Computed values

Within HSE06, a (001) film of Ag4SnSe5 (about 8 Å thick, with Zr for the outermost Sn) is found to have a calculated band gap of 0.00 eV.
LiGdS2 in R-3m, no. 166 was studied in B3LYP, where its calculated band gap equals 2.83 eV.
Within r2SCAN, Hf2ZrIrN in Cmcm, no. 63 is found to have a calculated band gap of 0.00 eV.
The (10-10) surface of Cs3ClBr2 in P-3m1 (8.7 Å film) was studied in r2SCAN, where its calculated band gap equals 3.83 eV.
A (110)-oriented surface of Zr3ZnIn2 in P4/mmm, no. 123 (t_film = 8.7 Å) was studied in HISS, where its calculated band gap equals 0.00 eV.
BaMgAu2Zn2 in P-3m1, no. 164 was studied in r2SCAN, where its calculated band gap equals 0.00 eV.
Within HSEsol, the (100) surface of Hf2CoGe2 in P4/mbm (6.2 Å film) is found to have a calculated band gap of 0.00 eV.
AlPSiS in P3m1, no. 156 was studied in HSE06+D3, where its calculated band gap equals 1.86 eV.
When bulk MgZn3Te4 (alloy, F-43m) is measured, the band gap is 2.4 eV (UV-vis-NIR transmittance). Within LDA, the (11-20) surface of MgZn3Te4 in P3m1 (10.8 Å film) is found to have a calculated band gap of 2.02 eV.
Within LDA, chalcopyrite ZnGeSb2 in I-42d, no. 122 is found to have a calculated band gap of 0.00 eV.
A (101)-oriented surface of Hf4RhCu in P4/mmm, no. 123 (t_film = 12.2 Å) was studied in HSE06, where its calculated band gap equals 0.00 eV.
A (10-10) slab of Ti6CuTe2 (slab thickness of about 12 Å, indexed in the ordered cell, Ti atoms nearest the surface replaced with V) was studied in PBEsol, where its calculated band gap equals 0.00 eV.
A (100)-oriented surface of Ti6RhCu in I4/mmm, no. 139 (t_film = 6.4 Å) was studied in HISS, where its calculated band gap equals 0.00 eV.
In the lab, bulk V5Si3 (I4/mcm) shows a band gap of 0 eV (metallic, no gap). The (101) surface of V5Si3 in I4/mcm (10.4 Å film) was studied in PBEsol, where its calculated band gap equals 0.00 eV.
Within PBEsol, a (110) slab of GaAlGe (slab thickness of about 11 Å, indexed in the ordered cell, Al atoms nearest the surface replaced with Mg) is found to have a calculated band gap of 0.00 eV.
A (100) film of BaGa3Al (about 11 Å thick, with Sn for the outermost Al) was studied in HISS, where its calculated band gap equals 0.00 eV.